[DFT (PBEsol)] cobalt monosilicide in Immm, #71: E_form = -0.55 eV atom⁻¹ [lab value: CoSi (FeSi type, P213): formation enthalpy -24 kcal/mol]
[SevenNet-l3i5 (machine-learned potential)] lutetium hafnate pyrochlore: mean atomic volume = 12.7 Å³/atom
[DFT-LDA] ordered Ti2Sn0.5Ge0.5AsTe2 in I-42m, #121: mean atomic volume = 19.4 Å³/atom
[r2SCAN meta-GGA] MnAu5 in P-62m, at 3 GPa (remark: without LO-TO splitting): highest optical phonon frequency at Γ = 169 cm^-1
[DFT (PBEsol)] Fe2BaPAs in I4mm, #107, +1.5% uniaxial deformation along [100]: mean atomic volume = 18.1 Å³/atom
[HSE06 hybrid DFT] ordered Cd0.5Hg0.5S0.5Te0.5 in Pmm2, #25, (001) biaxial strain, ε = +1.6%: calculated E_g = 0.36 eV
[PET-OMAD-S (machine-learned potential)] ordered Sr0.5Ca0.5ZrN2 in P4mm, #99: E_form = -1.47 eV atom⁻¹
[PET-MAD-S 1.6 (machine-learned potential)] Nb2GaC MAX phase in P63/mmc: lowest zone-centre optic mode frequency (negative when imaginary) = 77.85 cm^-1
[HISS] GaAl3P3Sb in Cm: bulk modulus B = 83 GPa
[PBE0-1/3] strontium metaniobate in Pbam, #55: Debye temperature (elastic) = 485.0 K
[r²SCAN+D3(BJ)] Lu3H3I2ClBr3 in Cm (remark: doubtful): conduction-band effective mass = 0.80 mₑ
[AM05] Cu3O in P-31m, #162: density of states within about 0.2 eV of the Fermi energy = 0.237 states/eV per atom
[DFT-LDA] Ti2N2O in I4/mmm, #139: bulk modulus B = 190 GPa
[PET-OMat-S+D3(BJ) (machine-learned potential)] P2S3 in P-1: mean atomic volume = 22.1 Å³/atom
[MACE-MPA-0+D3(BJ) (machine-learned potential)] scandium oxybromide in C2/m, #12: mean atomic volume = 19.3 Å³/atom [lab value: ScOBr (Pmmn): volume 20.36 Å³/atom (293 K, diffraction)]
[mBJ] AlRhZrSr in F-43m, #216: conduction-band effective mass = 0.24 mₑ
[PET-OMAD-S (machine-learned potential)] silver fluoride in P63/mmc, #194: lowest zone-centre optic mode frequency (negative when imaginary) = 50.16 cm^-1
[r2SCAN meta-GGA] ordered K2PtSTe0.5Se0.5 in Cm, #8: mean atomic volume = 27.1 Å³/atom
[PET-OMAD-S (machine-learned potential)] TaV in Cmmm, #65: E_form = 0.08 eV atom⁻¹
[DFT (PBEsol)] RhAgTl2H6 in P-3m1, #164: E_form = 0.05 eV atom⁻¹
[HSE06 hybrid DFT] SnZn2In in Fm-3m, #225: density of states within about 0.2 eV of the Fermi energy = 0.438 states/eV per atom, second-order elastic constant C11 = 47.30 GPa, second-order elastic constant C12 = 50.77 GPa, second-order elastic constant C44 = 2.07 GPa
[WC] HfS in I41md, -1% biaxial strain in the (001) plane: calculated E_g = 0.00 eV
[MACE-MPA-0 (machine-learned potential)] GaIrTiZn in F-43m, #216: mean atomic volume = 14.7 Å³/atom
[HSE06 hybrid DFT] LiAgCu in Imm2 (remark: doubtful): average Fermi velocity = 10.82 10⁵ m/s
[PET-OMAD-S (machine-learned potential)] ordered ZrVAl0.75Ga0.25 in Amm2, #38 (remark: without LO-TO splitting): highest optical phonon frequency at Γ = 365 cm^-1
[r2SCAN meta-GGA] AlZn2Au3 in Cmmm, #65, pressurized to 5 GPa: d_max from Au to its first coordination shell = 3.212 Å, ΔV/V_0 = -3.313 %
[r2SCAN meta-GGA] SrAg4In in F-43m: density ρ = 8.184 g/cm³, average nearest-neighbor distance ⟨d_NN⟩ = 2.987 Å, a-axis length = 8.013 Å, mean bond length between the Ag site and its 6 nearest neighbours = 2.833 Å
[MS0] PbGe3Si2N8 in R-3m, #166: mean atomic volume = 10.2 Å³/atom
[PET-OMAD-S (machine-learned potential)] In2GaBAs4 in P3m1, #156: mean atomic volume = 23.1 Å³/atom
[DFT (PBEsol)] cubic perovskite rubidium tantalate, lattice parameters set to KTaO3 values (remark: without LO-TO splitting): highest optical phonon frequency at Γ = 521 cm^-1
[DFT-LDA] Ba2Au3Ga in Pmm2: E_form = -0.68 eV atom⁻¹
[GW (G₀W₀@r²SCAN)] Li2SiS3 in Cc, #9: calculated smallest valence-to-conduction band gap at the same k-point = 5.120 eV